Calculated properties

compound	symmetry	system	lab value	functional	theoretical band gap [eV]
Magnéli phase V5O9	P-1, no. 2	-	band gap 0.2 eV	r2SCANh	0.9
O9 Ra3 Te2	P63/mmc, no. 194	-	-	G0W0 with spin-orbit coupling	5.1
lutetium hafnate	C2/m, no. 12	start: r²SCAN	-	GW (G0W0 from r2SCAN)	6.3
CsHgBr2Cl	P4/mmm	-	-	r²SCAN	0.0
wurtzite GaN	P63mc	-	band gap 3.36 eV (hexagonal, 300 K)	HSE06	3.2
Ca2 N2 Zn1	I4/mmm, no. 139	-	optical gap 1.6 eV (roughly, an indirect gap, at 300 K, by diffuse reflectance, on a polycrystal)	HSE06	1.6
InGa3As4	P-43m	-	In0.25Ga0.75As (alloy, F-43m): band gap 1.18 eV (film, strained on GaAs, optical measurement)	r2SCAN+rVV10	0.6
potassium pentachloronitrosylruthenate	Pnma, no. 62	-	-	HSE06	3.3
Mg26 Se27 Zn1	Fm-3m, no. 225	-	-	B3LYP	2.8
ScMoO4	C2/m	-	-	r2SCAN0	2.8
As1 In3 Se6	Pm, no. 6	-	-	HSE06	1.1
Ca2 Ga2 O5	Ima2, no. 46	start: r²SCAN	-	GW (G0W0 from r2SCAN)	4.8